Calculations on Cs2CuAuH6 [I4/mmm, #139] with r2SCAN yield an ab-plane effective electron mass of 0.57 m0 and an electron effective mass along [001] of 0.55 m0.

With r2SCAN+rVV10, we obtain for Sr3Ir2Sb3 [Cmcm, #63] an average Bader charge of Sr of 1.35 e, an average Bader charge of Ir of -1.36 e and an average Bader charge of Sb of -0.45 e.

Calculations on Hf3SnN2 [P63/mmc, #194] with r2SCAN yield an imaginary part of the interband dielectric function at 0.5 eV of 45, an imaginary part of the interband dielectric function at 0.75 eV of 43, an imaginary part of the interband dielectric function at 1 eV of 40, an imaginary part of the interband dielectric function at 1.25 eV of 32, an imaginary part of the interband dielectric function at 1.5 eV of 37 and an imaginary part of the interband dielectric function at 2 eV of 27.

Calculations on Rh2PtSb [P4/mmm, #123] with r2SCAN yield a shear modulus of 89.8 GPa, a modulus of elasticity of 238 GPa, a lateral contraction ratio ν of 0.32, a ρ_calc of 14 g/cm³, a bulk modulus of 224 GPa and a universal anisotropy of 0.08.

Calculations on Ca6Te5 [C2/m, #12] with r2SCAN+rVV10 yield a closest Ca–Te contact distance of 3.13 Å.

With r2SCAN, we obtain for Nb6MnRh [I4/mmm, #139] a Nb 4d PDOS per atom integrated over occupied states of 4.2, a niobium 4d band centre (filled states only, Fermi level at zero) of -2.09 eV, a Mn 3d PDOS per atom integrated over occupied states of 5.7, a manganese 3d band centre (filled states only, Fermi level at zero) of -2.34 eV, a Rh 4d PDOS per atom integrated over occupied states of 8.2 and a rhodium 4d band centre (filled states only, Fermi level at zero) of -3.40 eV.

With r2SCAN, we obtain for Tl2Ta2(HP5O16)(PO4)2 [P21/m, #11] an average Bader charge of Tl of 0.88 e, an average Bader charge of Ta of 3.18 e, an average Bader charge of H of 0.70 e, an average Bader charge of P of 3.88 e and an average Bader charge of O of -1.50 e.

Calculations on Na2Cd2TeO6 [C2/m, #12] with r2SCAN yield an elastic stiffness constant C11 of 183 GPa, an elastic stiffness constant C12 of 85.6 GPa, an elastic stiffness constant C13 of 27.4 GPa, an elastic stiffness constant C22 of 195 GPa, an elastic stiffness constant C23 of 13.7 GPa and an elastic stiffness constant C33 of 81.1 GPa.

Calculations on CsKNbSeS2 [P-1, #2] with r2SCAN+rVV10 shifted to the HSE06 gap yield a refractive index n (λ → ∞) of 2.13, an ε∞ of 4.56, a refractive index n (λ = 589 nm) of 2.32, a static electronic birefringence of 0.243, an optical anisotropy Δn (589 nm) of 0.304 and an energy at which direct absorption first reaches 1 per micrometre of 2.06 eV.

With r2SCAN, we obtain for Sr2AgSn3 [Fmmm, #69] a CIE L* of 75, a redness (a*) of -1, a color parameter b* of 2 and a chroma C* of 3.

Calculations on BaPbSn2Cl8 [P-1, #2] with r2SCAN+rVV10 yield a cell volume per atom of 31.7 Å3/atom.

Calculations on RuIrZnGa [F-43m, #216] with r2SCAN yield a Ru 4d PDOS per atom integrated over occupied states of 7.6, a ruthenium 4d band centre (filled states only, Fermi level at zero) of -1.84 eV, an Ir 5d PDOS per atom integrated over occupied states of 8.2, an iridium 5d band centre (filled states only, Fermi level at zero) of -2.58 eV, a Zn 3d PDOS per atom integrated over occupied states of 9.9 and a zinc 3d band centre (filled states only, Fermi level at zero) of -7.02 eV.

With r2SCAN, we obtain for BaIr4Se8 [C2/m] a bandgap (r2SCAN, SOC not included) of 1.01 eV.

Calculations on NaMnBr3 [R-3] with r2SCAN+U+rVV10 yield a splitting between the top valence band and the next same-spin band of 0.00 eV.

With r2SCAN+rVV10, we obtain for RbBaVS4 [P21/m, #11] a cell volume per atom of 28.2 Å3/atom.

In experiments on CsHgAsS3 (P21/c), the volume is 29.06 Å³/atom (296 K, diffraction). With r2SCAN+rVV10, we obtain for CsHgAsS3 [P21/c, #14] a cell volume per atom of 29.3 Å3/atom.

Calculations on C12H15ClN2O5 [P-1, #2] with r2SCAN+rVV10 yield a cell volume per atom of 9.3 Å3/atom.

With r2SCAN+rVV10, we obtain for K2PuSbS4 [P2/m, #10] a cell volume per atom of 26.3 Å3/atom.

Calculations on Ti6AgBi [Amm2] with r2SCAN yield an elastic stiffness constant C11 of 192 GPa, an elastic stiffness constant C12 of 77.5 GPa, an elastic stiffness constant C13 of 65.8 GPa, an elastic stiffness constant C22 of 150 GPa, an elastic stiffness constant C23 of 86.1 GPa and an elastic stiffness constant C33 of 159 GPa.

Calculations on Cu2Ag3Au8 [P2/m] with r2SCAN yield an average interband dielectric loss factor ε″ over the 800–2500 nm band of 36.

With r2SCAN+rVV10, we obtain for Cs2Au2ThSe4 [C2/m, #12] an electron effective mass me* along the b direction of 0.48 m0, an electron mass 19° off the c-axis of 0.50 m0 and an effective mass of conduction electrons along a direction inclined 19° to the reciprocal lattice vector a* of 1.3 m0.

With r2SCAN+rVV10, we obtain for BaCoZnP [P4/nmm] a plasma frequency of 4.55 eV, an RMS Fermi velocity of 6.02 ×10⁵ m/s, a ρ0λ product of 16.2 ×10⁻¹⁶ Ω m², a lowest free-carrier plasma energy of 1.99 eV, a largest principal plasma frequency of 5.40 eV and a resistivity–mean free path product along the best axis of 12.0 ×10⁻¹⁶ Ω m².

With r2SCAN+rVV10, we obtain for LaSnTe [P4/nmm, #129] a reflectance dip wavelength of 560 nm and a dip reflectivity R_dip of 29 %.

Calculations on Sr3MgRe2N6 [P-3m1, #164] with r2SCAN yield an abs(CQ) for Re of 1973 MHz, a highest NQR transition frequency for Re of 592 MHz, a zz component of the N electric-field-gradient tensor in its principal axis system of 5.46 ×10²¹ V/m², a N quadrupolar asymmetry parameter ηQ of 0.51, an abs(CQ) for N of 2.70 MHz and a highest NQR transition frequency for N of 2.37 MHz.

Calculations on the 119Sn Mössbauer effect in La2Au4Zn3Sn [P-4m2, #115] with r2SCAN yield a Sn isomer shift relative to CaSnO3 or SnO2 of 1.74 mm/s, a quadrupolar splitting for Sn of 0.57 mm/s, a zz component of the Sn electric-field-gradient tensor in its principal axis system of -6.85 ×10²¹ V/m² and a Sn quadrupolar asymmetry parameter ηQ of 0.00.

With r2SCAN+U shifted to the HSE06 gap, we obtain for Mg2CrF6 [P42/mnm, #136] an energy at which direct absorption first reaches 1 per micrometre of 7.48 eV, a computed E_onset − Eg of 3.76 eV, an energy at which direct absorption first reaches 10 per micrometre of 9.21 eV, an α_dir(589 nm) of 0.00 per μm and an ideal solar cell efficiency for a 0.5 μm thick absorber with direct absorption only of 0.1 %.

With r2SCAN+U, we obtain for BaLaNiNbO6 [P1, #1] a Ba 5p PDOS per atom integrated over occupied states of 5.9, an occupied Ba 5p band center relative to the valence band maximum of -10.14 eV, a La 5d PDOS per atom integrated over occupied states of 1.1, an occupied La 5d band center relative to the valence band maximum of -2.69 eV, a La 4f PDOS per atom integrated over occupied states of 0.2 and an occupied La 4f band center relative to the valence band maximum of -1.76 eV.

With r2SCAN, we obtain for ZnRh5S8 [F-43m, #216] a cell volume per atom of 17.4 Å3/atom.

Calculations on La3Bi2Se [Immm, #71] with r2SCAN+rVV10 yield a La 5d contribution to N(EF) in states per eV per La atom of 0.52, a La 4f contribution to N(EF) in states per eV per La atom of 0.095, a Bi 6s contribution to N(EF) in states per eV per Bi atom of 0.002, a Bi 6p contribution to N(EF) in states per eV per Bi atom of 0.089 and a Se 4p contribution to N(EF) in states per eV per Se atom of 0.037.

With r2SCAN, we obtain for ErRhB4 [Pbam, #55] an E_f of -0.70 eV/atom.

Calculations on HfTeS4 [C2/m, #12] with r2SCAN+rVV10 yield an elastic stiffness constant C44 of 45.5 GPa, an elastic stiffness constant C55 of 31.2 GPa, an elastic stiffness constant C66 of 15.3 GPa, an elastic stiffness constant C15 of -13.2 GPa, an elastic stiffness constant C25 of -5.1 GPa and an elastic stiffness constant C35 of -34.6 GPa.

With r2SCAN, we obtain for IrSnAs [P21/c, #14] a CIE L* of 68, a redness (a*) of 3, a color parameter b* of -8 and a chroma C* of 9.